Calculations on YNiP (space group P63/mmc) with HSE06 yield an E$_{form}$ of -1.38 eV atom⁻¹.
Experiment gives AlTi3 (P63/mmc) a formation enthalpy of -96 kJ/mol. With PBEsol, we obtain for alpha2-AlTi$_3$ an E$_{form}$ of -0.29 eV atom⁻¹.